Computed values

When tetragonal magnesium aluminum selenide MgAl2Se4 (P-42m) (P222 ordering) is calculated with PET-OMat-S (machine-learned potential), the volume is 25.8 Å³/atom.
When cubic sodium vanadium nitride NaVN2 (Fd-3m) is calculated with PET-MAD-S 1.6 (machine-learned potential), the longitudinal speed of sound in a polycrystal is 7.249 km/s, the transverse speed of sound in a polycrystal is 2.465 km/s and the elastic Debye temperature is 324.2 K.
We ran r2SCAN on cubic yttrium carbide Y2C3 (I-43d) (under uniaxial strain of -1% in the [110] direction) and found that its volume is 14.0 Å³/atom.
We ran SOGGA on trigonal ordered Hg0.5Cd0.5Se0.5Te0.5 (P3m1) (under uniaxial strain of -1.2% in the [1-100] direction) and found that its volume is 31.0 Å³/atom.
When Al2S3 (Imm2) is calculated with TASK, the calculated smallest direct gap is 3.364 eV. Experimentally, Al2S3 (α, P61) has a band gap of 4.1 eV (300 K).
We ran LAK on tetragonal ordered Sn0.5Si0.5As (I-42d) (remark: doubtful: it relaxed to a cell whose proportions differ from the given one's by over 8%) and found that its density of states within about 0.2 eV of the Fermi level is 0.135 states/eV per atom.
When trigonal ordered Sb2S1.5SeTe0.5 (P3m1) is calculated with r2SCAN (remark: doubtful: it includes the strain energy of another functional's geometry), the formation energy is -0.22 eV/atom.
When cubic plutonium silicide PuSi (Fm-3m) is calculated with PBEsol (remark: not the ground state), the density is 9.771 g/cm³, the mean distance to the nearest neighbour is 2.849 Å, the lattice constant a is 5.698 Å and the shortest distance from Pu to another atom is 2.849 Å. Experiment gives PuSi (FeB type, Pnma) a density of 10.15 g/cm³ (X-ray density).
We ran HSE06 on trigonal Hf4PbSe8Te2 (P3m1) (remark: doubtful: it includes the strain energy of another functional's geometry) and found that its formation energy is -1.12 eV/atom.
When hexagonal W3Se2Te4 (P-6m2) (biaxial ε_∥ = +1%, (0001) plane) is calculated with GLLB-SC, the calculated smallest direct gap is 0.413 eV.
We ran vdW-DF-cx on triclinic Sc2Re2BC2 (P1) and found that its calculated band gap is 0.00 eV.
We ran r2SCAN on trigonal cadmium mercury zinc telluride Cd3Hg2ZnTe6 (P3m1) and found that its bulk modulus is 41 GPa.
We ran PBEsol on rhombohedral ordered IrSbTe0.25S0.75 (R3) and found that its hole mass (harmonic mean over directions) is 0.414 m_e, its shear modulus (Hill average) is 88.60 GPa, its Young's modulus (Hill average) is 222.7 GPa, its elastic constant C11 is 274.6 GPa and its elastic constant C12 is 101.7 GPa.
We ran HSE06+D3(BJ) on triclinic C12H14N4O6Zn (P-1) (under 0.5 GPa pressure) (remark: doubtful) and found that its hole mass (harmonic mean over directions) is 3.355 m_e.
When trigonal InGa2Sb3As6 (P3m1) is calculated with PBEsol, the volume is 28.3 Å³/atom.
When cubic TiOsFeAl intermetallic (F-43m) (biaxial ε_∥ = +1.2%, (001) plane) is calculated with PBEsol, the volume is 13.3 Å³/atom.
We ran PET-OMat-S (machine-learned potential) on hexagonal NbMo3Co3 intermetallic (P-6m2) (under uniaxial strain of -2.25% in the [11-20] direction) and found that its energy relative to the unstrained cell is 7.273 meV/atom and its uniaxial stress, positive in tension is -7.690 GPa.
When tetragonal ScTiMn2 intermetallic (P4/mmm) is calculated with r2SCAN (remark: doubtful), the density of states within about 0.2 eV of the Fermi level is 1.195 states/eV per atom, the mean Fermi velocity is 2.881 10⁵ m/s, the spin polarisation near the Fermi level is -47.60 % and the largest spin moment on one atom is 3.464 μB.
We ran rVV10 on hexagonal Mo3Se2Te4 (P-6m2) and found that its formation energy is -0.28 eV/atom.
When TiTaGe (I4/mmm) is calculated with SevenNet-0 (machine-learned potential), the bulk modulus is 161 GPa.
When cubic Au3AsSe4 (P-43m) is calculated with LDA, the volume is 24.5 Å³/atom.
When monoclinic hafnium lead selenide Hf5PbSe8 (C2/m) (biaxial ε_∥ = -1%, (100) plane) is calculated with r2SCAN+rVV10, the longest distance from Se to its first shell of neighbours is 3.111 Å and the strain normal to the (100) plane is 0.764 %.
When tetragonal Nb4Sn3 intermetallic (I4/mmm) is calculated with PBEsol, the density of states within about 0.2 eV of the Fermi level is 0.644 states/eV per atom.
We ran SevenNet-0 (machine-learned potential) on rhombohedral Tl3WO3F3 (R3) and found that its volume is 20.0 Å³/atom.
We ran LDA on FePtPdNi5 (P4/mmm) and found that its density of states within about 0.2 eV of the Fermi level is 1.181 states/eV per atom, its spin polarisation near the Fermi level is -51.31 % and its largest spin moment on one atom is 2.735 μB.
We ran HSE06@PBE on rhombohedral lithium niobium oxide Li7NbO6 (R3) (biaxial ε_∥ = +1%, (11-20) plane) and found that its calculated smallest direct gap is 6.024 eV.
We ran LDA on orthorhombic Ti6MoCu intermetallic (Pmmm) and found that its density of states within about 0.2 eV of the Fermi level is 1.310 states/eV per atom.
When ZrPtGe (Pnma) (+1% biaxial strain in the (001) plane) is calculated with PET-OMat-S (machine-learned potential), the energy relative to the unstrained cell is 2.984 meV/atom and the mean in-plane stress, positive in tension is 2.680 GPa.
When rhombohedral Ga2S2Te (R-3m) is calculated with r2SCAN+D3(BJ), the lattice constant a is 3.643 Å, the lattice constant c is 27.97 Å, the density is 5.130 g/cm³, the mean distance to the nearest neighbour is 2.483 Å, the shortest distance from Ga to its first shell of neighbours is 2.367 Å and the longest distance from Ga to its first shell of neighbours is 2.367 Å.
We ran HSE12s on PtTe2 (P-3m1) and found that its calculated band gap is 0.00 eV. In the lab, PtTe2 (1T monolayer, P-3m1) shows a band gap of 0.51 eV (monolayer, film, scanning tunneling spectroscopy).
We ran HSE06+D3(BJ) on monoclinic titanium platinum telluride Ti2PtTe6 (C2/m) (under 6 GPa pressure) (remark: doubtful: this method may have relaxed the cell to another structure than the given one) and found that its density of states within about 0.2 eV of the Fermi level is 0.333 states/eV per atom.
We ran r2SCAN on Li2MgSn (F-43m) and found that its volume is 19.3 Å³/atom.